Task: estimate the DFT (r2SCAN) result for NaLi3(NH2)4 (space group I-4).
Answer: volume 8.9 Å³/atom

Task: estimate the DFT (r2SCAN) result for PbPtCa (space group Pnma, orthorhombic).
Answer: volume 23.6 Å³/atom

When NbGaO4 (C2) is measured, the volume is 12.59 Å³/atom (diffraction).
Task: estimate the DFT (r2SCAN) result for NbGaO4 (space group P2/c, monoclinic).
Answer: volume 10.6 Å³/atom

Experiment gives TiSi2 (Fddd) a volume of 14.14 Å³/atom (diffraction).
Q: What does DFT (r2SCAN) give for C40 TiSi2 (space group P6222)?
A: The volume is 14.0 Å³/atom.

Task: estimate the DFT (r2SCAN) result for TiZnF6 (space group R-3, rhombohedral).
Answer: volume 12.9 Å³/atom

Q: What does r²SCAN+rVV10 give for AlInMgSe4 (space group I-4, tetragonal)?
A: The volume is 26.9 Å³/atom.

Task: estimate the r²SCAN+U result for VLiP2O7 (space group P21, monoclinic).
Answer: volume 11.8 Å³/atom

In the lab, Ba2MnP2O8 (P21/c) shows a volume of 14.89 Å³/atom (diffraction).
Task: estimate the r²SCAN+U result for Ba2MnP2O8 (space group P21/c, monoclinic).
Answer: volume 15.0 Å³/atom

Q: What does r²SCAN+rVV10 give for BaLa2Se4 (space group I-42d)?
A: The volume is 28.3 Å³/atom.

Q: What does DFT (r2SCAN) give for AlScSr2S5 (space group Cmc21, orthorhombic)?
A: The volume is 22.9 Å³/atom.

Task: estimate the r²SCAN+rVV10 result for CaRb6I8 (space group R-3, rhombohedral).
Answer: volume 45.9 Å³/atom

Q: What does DFT (r2SCAN) give for Ba2Gd(BO3)2Cl (space group P21/m)?
A: The volume is 16.3 Å³/atom.

Q: What does DFT (r2SCAN) give for Sr2BaF6 (space group I4/mmm, tetragonal)?
A: The volume is 17.4 Å³/atom.

Q: What does DFT (r2SCAN) give for CuSr2BaF8 (space group P-1, triclinic)?
A: The volume is 16.3 Å³/atom.

Q: What does DFT (r2SCAN) give for elpasolite CuNaK2F6?
A: The volume is 13.7 Å³/atom.

Q: What does DFT (r2SCAN) give for Ir2PdF9 (space group P321, trigonal)?
A: The volume is 13.6 Å³/atom.